Calculated properties

| formula | symmetry | system | method | remark | result | observed |
|---|---|---|---|---|---|---|
| GaPSiTe | P3m1 | - | MGGAC | - | harmonic mean of the directional hole effective masses 0.383 mₑ | - |
| tetragonal SrAg2GaGe | I4mm | - | GGA-PBEsol | - | unit cell dimension a 4.478 angstrom; c-axis lattice parameter 10.44 angstrom; crystal density 7.067 g cm⁻³; mean nearest-neighbour distance 2.719 angstrom | - |
| rhombohedral SrAg2Ga | R-3m | +1.6% strain applied along the [1-100] axis | GGA-PBEsol | - | lowest zone-center optical phonon frequency (negative if imaginary) 45.54 cm-1 | - |
| tetragonal CdGa2O4 | P-42m | - | B3LYP | - | calculated minimum direct energy gap 3.272 eV | CdGa2O4 (Fd-3m): band gap 3.5 eV (powder, diffuse reflectance) |
| monoclinic Ca2Ti2SnSiO10 | C2 | (010) in-plane biaxial strain of +2.25%, no out-of-plane cell relaxation | DSH | - | calculated minimum direct energy gap 5.778 eV | - |
| orthorhombic Mn2FeRu | Pmm2 | external pressure of 4 GPa | r²SCAN | without LO-TO splitting | highest Γ-point phonon frequency 286 cm-1 | - |
| tetragonal LaSc2Cu | P4mm | - | HSE12s | - | atomic volume 25.2 Å³ per atom | - |
| trigonal SrCr2Sb2 | P-3m1 | - | GGA-PBEsol | - | elastic modulus C13 34.03 GPa; elastic modulus C33 73.94 GPa; elastic modulus C44 25.71 GPa; largest single-site spin moment (m_max) 3.676 Bohr magnetons; Poisson's ratio (Hill) 0.313; isotropic aggregate VP 3.804 km s⁻¹ | - |
| In3BN3P | P3m1 | -2% biaxial strain in the (11-20) plane | N12 | - | atomic volume 14.2 Å³ per atom | - |
| cubic CoSc3N | Pm-3m | - | HSE | - | calculated band gap 0.00 eV | - |
| tetragonal DyTi2Co2 | I4/mmm | -1.5% strain applied along the [100] axis | GGA-PBEsol | - | calculated band gap 0.00 eV | - |
| beta-Co2As2O7 | C2/m | external pressure of 5 GPa | GGA-PBEsol | - | net spin moment 0.55 μ_B/atom | - |
| Y4Zr3TaAs4 | C2/m | - | r²SCAN | - | average distance from Zr to its 8 nearest neighbors 2.888 angstrom; average distance from Ta to its 8 nearest neighbors 2.862 angstrom | - |
| monoclinic Ag3Cd2BiO6 | C2/m | (010) in-plane biaxial strain of -3%, no out-of-plane cell relaxation | r²SCAN | - | total energy per atom referenced to zero strain 27.54 meV per atom; average in-plane normal stress (+ tensile, − compressive) -10.06 GPa | - |
| tetragonal SrCaO2 | I41/amd | - | WC | - | calculated band gap 3.36 eV | - |
| Li2RuBr6 | R-3 | - | r2SCAN+rVV10 | doubtful: the run may have ended in a false, metastable or unconverged electronic or spin state | lowest zone-center optical phonon frequency (negative if imaginary) -370.1 cm-1 | - |
| tetragonal Zr2In | I4/mmm | - | PET-OMAD-S (machine-learned potential) | - | enthalpy of formation -0.27 eV per atom | - |
| hexagonal Hf2InN | P63/mmc | - | PET-MAD-S 1.6 (machine-learned potential) | without LO-TO splitting | highest Γ-point phonon frequency 525 cm-1 | - |
| trigonal CGeSi4 | P3m1 | - | HSE | doubtful: it includes the strain energy of another functional's geometry | enthalpy of formation 0.32 eV per atom | - |
| tetragonal ScNiGa5 | P4/mmm | - | LDA | - | density of states within about 0.2 eV of the Fermi energy 0.341 states/eV per atom | - |
| orthorhombic Ta3Ir6Cu2Au | Immm | - | r²SCAN | - | atomic volume 14.8 Å³ per atom | - |
| MgScPdNi | F-43m | - | HSE | without LO-TO splitting | highest Γ-point phonon frequency 283 cm-1 | - |
| tetragonal BeZnSn2As4 | I-42m | - | HSE | doubtful: it includes the strain energy of another functional's geometry | enthalpy of formation -0.26 eV per atom | - |
| hexagonal AgCuAl2O4 | P-6m2 | -1% equibiaxial strain in (0001) | PBEsol+U+D3 | - | calculated minimum direct energy gap 2.546 eV | - |
| monoclinic Pd2Pt2Al | C2/m | using the Ni2Pt2Al cell parameters | GGA-PBEsol | - | mean nearest-neighbour distance 2.577 angstrom; Pd-site bond length averaged over the 12 nearest neighbours 2.631 angstrom | - |
| BaMgAl | I4/mmm | +2% uniaxial strain along [110] | HSE | - | density of states within about 0.2 eV of the Fermi energy 0.579 states/eV per atom; total energy per atom referenced to zero strain 1.870 meV per atom; tension-positive uniaxial stress 0.853 GPa | - |
| ReNbB2 | Amm2 | - | r2SCAN+rVV10 | - | density of states within about 0.2 eV of the Fermi energy 0.404 states/eV per atom; average Fermi velocity 6.147 10⁵ m/s | - |
| tetragonal NbZr4TiN6 | P4mm | - | PET-OMat-S (machine-learned potential) | - | polycrystalline shear modulus in the Voigt-Reuss-Hill approximation 123.8 GPa; VRH-averaged elastic modulus E 317.8 GPa; elastic modulus C11 413.6 GPa; elastic modulus C12 212.7 GPa; elastic modulus C13 121.8 GPa; elastic modulus C33 456.3 GPa | - |
| hexagonal Mg3BN3 | P63/mmc | +3% strain applied along the [1-100] axis | GGA-PBEsol | - | lowest zone-center optical phonon frequency (negative if imaginary) 46.07 cm-1 | - |
| monoclinic SrAgO2 | C2/m | +2.4% strain applied along the [001] axis | r2SCAN+D3(BJ) | - | lowest zone-center optical phonon frequency (negative if imaginary) 63.99 cm-1 | - |
| hexagonal Ti4GaN2S | P-6m2 | using the Ti4GaC2S cell parameters | TM | - | density of states within about 0.2 eV of the Fermi energy 0.525 states/eV per atom | - |
| trigonal LiOsF6 | P312 | - | PBEsol+U | - | net spin moment 0.38 μ_B/atom | - |